Calculated properties

Formula, experiment, Method, Atomic volume [Å³/atom]
cubic TaKO3, "volume = 12.69 Å³/atom (298 K, diffraction)", HSE06, 13